Calculated properties

## HfO$_{2}$ (hafnium oxide) (space group Pnma)
HISS+SOC results
calculated E$_{g}$ (direct): 7.457 eV
lab value: HfO2 (monoclinic, P21/c): smallest direct gap 5.61 eV (powder, 300 K, diffuse reflectance)

## rhombohedral KNbO$_{3}$ (space group R3m), biaxial ε$_{∥}$ = -1%, (0001) plane
r²SCAN results
frequency of the lowest Γ-point optical mode (negative values denote imaginary frequencies): 183.6 cm^-1
average ε$_{∞}$: 4.976
static refractive index n(0) averaged over directions: 2.231
birefringence (n$_{e}$ − n$_{o}$): -0.075
lab value: unstrained KNbO3 (Amm2): electronic permittivity 4.69, refractive index 2.21 (single crystal); unstrained KNbO3 (orthorhombic, Amm2): size of the birefringence 0.1789 (single crystal, at 532 nm)

## Ti-Pt-Zn compound TiPtZn (space group Cmcm)
r2SCAN+D3(BJ)+SOC results
electronic DOS in a window of about ±0.2 eV centered on the Fermi energy: 0.408 states/eV per atom

## K3Ag3AsP (space group R3m)
PET-MAD-S 1.6 (machine-learned potential) results
polycrystalline transverse sound velocity: 1.629 km/s
θ$_{D}$ from elastic constants: 180.7 K

## Al$_{2}$AsB$_{2}$P$_{3}$ (space group P3m1)
LDA results
electronic DOS in a window of about ±0.2 eV centered on the Fermi energy: 0.075 states/eV per atom

## I$_{2}$MoO$_{2}$ (space group C2/c), under 6 GPa
r2SCAN+rVV10 results
remark: without LO-TO splitting
highest-frequency Γ mode without LO–TO splitting: 875 cm^-1

## IrRuSi$_{2}$ (iridium ruthenium silicide) (space group Pmn2$_{1}$)
HSE06 results
electronic DOS in a window of about ±0.2 eV centered on the Fermi energy: 0.162 states/eV per atom

## AsB$_{2}$P (space group I-42d)
vdW-DF2 results
average volume per atom: 13.4 Å3/atom